Simulation summary

Q: What does MACE-MPA-0 (machine-learned potential) give for Si6GeCSn4 (space group Pc, monoclinic) (superlattice, 2/2 stacking)?
A: The average volume per atom is 22 A^3/atom.

Task: estimate the PET-OMat-S (machine-learned potential) result for Sc2GaN3 (space group Immm).
Answer: average volume per atom 11 A^3/atom

Task: estimate the GFN1-xTB (tight binding) result for WSeS (space group R3m, rhombohedral) (superlattice, 1/1 stacking).
Answer: average volume per atom 18 A^3/atom

Task: estimate the PBEsol result for Zn3SSe2 (space group I-4m2).
Answer: average volume per atom 21 A^3/atom

Q: What does PET-OMat-S (machine-learned potential) give for HfScN2 (space group P4/mmm, tetragonal) (superlattice, 1/1 stacking)?
A: The average volume per atom is 12 A^3/atom.

Task: estimate the LDA result for TaWN (space group R-3m, rhombohedral) (superlattice, 2/2 stacking).
Answer: average volume per atom 12 A^3/atom

Q: What does r2SCAN+rVV10 give for PdRh (space group P4/mmm, tetragonal) (superlattice, 1/1 stacking)?
A: The average volume per atom is 14 A^3/atom.

Q: What does PET-OMat-S (machine-learned potential) give for Al3AsSb2 (space group P3m1)?
A: The average volume per atom is 28 A^3/atom.

Q: What does PBEsol give for MoWAl2N4 (space group P3m1, trigonal) (superlattice, 1/1 stacking)?
A: The average volume per atom is 11 A^3/atom.

Task: estimate the PBEsol result for Cd2ZnS3 (space group P3m1, trigonal).
Answer: average volume per atom 23 A^3/atom

Task: estimate the PBEsol result for LaYH2O4 (space group P-1, triclinic) (superlattice, 2/2 stacking).
Answer: average volume per atom 12 A^3/atom

Task: estimate the SevenNet-0+D3(BJ) (machine-learned potential) result for cristobalite-type BPO4.
Answer: average volume per atom 11 A^3/atom
As measured, it has a volume of 10.38 Å³/atom (diffraction).

Q: What does Stillinger-Weber (force field) give for Cd2Hg2SeSTe2 (space group Pmm2, orthorhombic) (superlattice, 2/2 stacking)?
A: The average volume per atom is 30 A^3/atom.

Q: What does MACE-MPA-0+D3(BJ) (machine-learned potential) give for KNaLi2Te2 (space group Pccm) (2 + 2 superlattice)?
A: The average volume per atom is 26 A^3/atom.

Q: What does PET-OMAD-S (machine-learned potential) give for Ta2TiCN2 (space group Pm, monoclinic)?
A: The average volume per atom is 11 A^3/atom.

Task: estimate the r²SCAN result for PdPtCd4Zn2 (space group Pmm2, orthorhombic) (superlattice, 2/2 stacking).
Answer: average volume per atom 17 A^3/atom